[r2SCAN+U] CuTlO [P212121, no. 19]: volume = 20.0 Å³/atom
[AMSET without the carriers' screening of phonons (r2SCAN's bands fitted to HSE06's, with spin-orbit coupling)] Zn2GeSe4 [I-42m, no. 121], temperature: 900, bands: hse06, carriers: electrons, doping: 19: Seebeck coefficient with 10¹⁹ electrons per cm³ at 900 K by AMSET = -408 μV/K, peak power factor with electrons at 900 K by AMSET = 7.5 μW/(cm K²), peak power factor with electrons at 900 K by AMSET along the best axis = 10.2 μW/(cm K²), ratio of the best axis's peak power factor with electrons at 900 K by AMSET to the worst axis's at that doping = 4.5, peak figure of merit with electrons at 900 K for an assumed lattice = 0.51
[DFT-r2SCAN] SnZrO4 [Cmmm, no. 65], temperature: 300: lattice thermal conductivity in its best direction at 300 K by the Boltzmann equation in r2SCAN = 39.65 W/(m K), mean lattice thermal conductivity with one isotope of each element at 300 K by the Boltzmann equation in r2SCAN = 30.40 W/(m K), share of the heat-carrying phonons' scattering that is by four-phonon collisions at 300 K by the Boltzmann equation in r2SCAN = 3.8 %, free path beyond which half of the heat is carried at 300 K by the Boltzmann equation in r2SCAN = 63.5 nm, lattice thermal conductivity along a at 300 K by the Boltzmann equation in r2SCAN = 25.22 W/(m K), lattice thermal conductivity along b at 300 K by the Boltzmann equation in r2SCAN = 23.77 W/(m K)
[DFT-r2SCAN] Ru2Ba5KH12OF [P4/m, no. 83]: bulk modulus = 50 GPa
[r2SCAN+rVV10] ordered Ta0.5Nb0.5Te3 [Amm2, no. 38]: formation energy = -0.38 eV/atom
[DFT-HSE06] Zn2Ga2O5 [Cmcm]: magnetic moment = 0.00 μB/atom
[r2SCAN+rVV10] OsKO3 [R-3, no. 148]: magnetic moment = 0.00 μB/atom
[DFT-r2SCAN] Pb3Ac5Ge (11-22) surface [P63/mcm, no. 193]: surface energy = 0.72 J/m2
[r2SCAN+U] AlBe4CuO6 [R-3m, no. 166]: shear modulus = 125 GPa, Young's modulus = 314 GPa
[DFT-HSE06] Ga2MgSiN4 [Pmn21, no. 31]: theoretical band gap = 4.45 eV
[phonons alone in r2SCAN, at 300 K] C11b NbSi2, spin-orbit: if heavy: phonon-limited resistivity at 300 K = 11.80 μΩ cm, mean free path of electrons at 300 K in r2SCAN, with any correction for spin-orbit coupling = 11.5 nm [experiment: NbSi2 (P6222): resistivity = 50 μΩ cm]
[r2SCAN+U] MoNbO4 [I41md, no. 109]: largest atomic moment = 1.68 μB, magnetisation = 0.00 T, lead of parallel spins over the best other order = -7 meV per magnetic atom
[r2SCAN+rVV10] In4Tl [I4/m, no. 87]: formation energy = 0.01 eV/atom
[DFT-HSE06] Ga4Si2As2TeSe3 [P3m1]: theoretical least direct gap = 1.38 eV
[DFT-r2SCAN] AlOsW [I4mm, no. 107]: volume = 14.4 Å³/atom
[a learned potential, on a structure that the potential relaxed and DFT didn't] Os3NiSc2 [P63/mmc, no. 194]: volume by a learned potential, on a structure that it relaxed and DFT didn't = 15.76 Å³ per atom, formation energy by a learned potential, on a structure that it relaxed and DFT didn't = -0.393 eV per atom, energy above rivals by a learned potential, on a structure that it relaxed and DFT didn't = 21 meV per atom
[r2SCAN+U] TiNi3Li2O8 [P212121, no. 19] (remark: without scattering by spins): lattice thermal conductivity along a at 300 K by the Boltzmann equation in r2SCAN+U = 9.61 W/(m K), lattice thermal conductivity along b at 300 K by the Boltzmann equation in r2SCAN+U = 8.84 W/(m K), lattice thermal conductivity along c at 300 K by the Boltzmann equation in r2SCAN+U = 8.40 W/(m K), lattice thermal conductivity in its best direction at 300 K by the Boltzmann equation in r2SCAN+U = 9.61 W/(m K), mean lattice thermal conductivity with one isotope of each element at 300 K by the Boltzmann equation in r2SCAN+U = 9.04 W/(m K)
[r2SCAN+rVV10] Zn2CuLuTe3Se [R3m, no. 160]: volume = 26.3 Å³/atom
[DFT-r2SCAN] TaHf2ScC4 [R-3m, no. 166]: root-mean-square Fermi velocity = 6.13 10⁵ m/s, plasma frequency along a = 3.62 eV, plasma frequency along b = 3.62 eV, plasma frequency along c = 3.24 eV
[DFT-PBEsol] W4Al3B4 [Immm]: magnetic moment = 0.00 μB/atom
[DFT-HSE06] NaCl-type LaP: volume = 27.7 Å³/atom [experiment: volume = 27.34 Å³/atom (diffraction)]
[Boltzmann equation in r2SCAN+rVV10] WBSe3 [P3m1, no. 156], temperature: 300: mean lattice thermal conductivity in r2SCAN with dispersion forces at 300 K = 50.8 W/(m K), lattice thermal conductivity in its worst direction at 300 K by the Boltzmann equation in r2SCAN = 0.82 W/(m K), ratio of the best direction's lattice thermal conductivity to the worst's at 300 K by the Boltzmann equation in r2SCAN = 93.04, mean width of the phonons, as a share of their frequency, at 300 K by the Boltzmann equation in r2SCAN = 0.20 %, share of the lattice thermal conductivity that is tunnelling between modes at 300 K by the Boltzmann equation in r2SCAN = 0.12 %
[r2SCAN+rVV10] SnIn3O6 [P-1, no. 2]: shear modulus = 53 GPa, Young's modulus = 143 GPa
[r2SCAN+rVV10] Tl2Sb3AsO12 [P312, no. 149]: plasma frequency along a = 2.25 eV, plasma frequency along b = 2.25 eV, plasma frequency along c = 3.00 eV, highest plasma frequency of any direction = 3.00 eV
[DFT-r2SCAN] Al4ZnON4 [Cmc21, no. 36]: bulk modulus = 198 GPa
[DFT-r2SCAN] MoGe [P213, no. 198]: magnetic moment = 0.00 μB/atom
[DFT-HSE06] IrRhGd2B4 [P21/m, no. 11]: theoretical band gap = 0.00 eV
[r2SCAN+rVV10] LaIn14As [P4/mmm]: formation energy = -0.21 eV/atom
[DFT-HSE06] La2SrSi6ON10 [P4bm, no. 100]: theoretical least direct gap = 4.26 eV
[Boltzmann equation in r2SCAN+U] Au2NiGeO4 [P2/m, no. 10]: share of the lattice thermal conductivity that is tunnelling between modes at 300 K by the Boltzmann equation in r2SCAN+U = 0.97 %, mean width of the phonons, as a share of their frequency, in r2SCAN+U at 300 K = 1.1 %
[HSE06 with spin-orbit coupling] ZrSi [F-43m]: theoretical band gap = 0.34 eV [experiment: ZrSi (B27, Pnma): band gap = 0 eV (metallic, no gap)]
[DFT-r2SCAN] ZnCuAgSiTe4 [Pc, no. 7]: theoretical band gap = 1.17 eV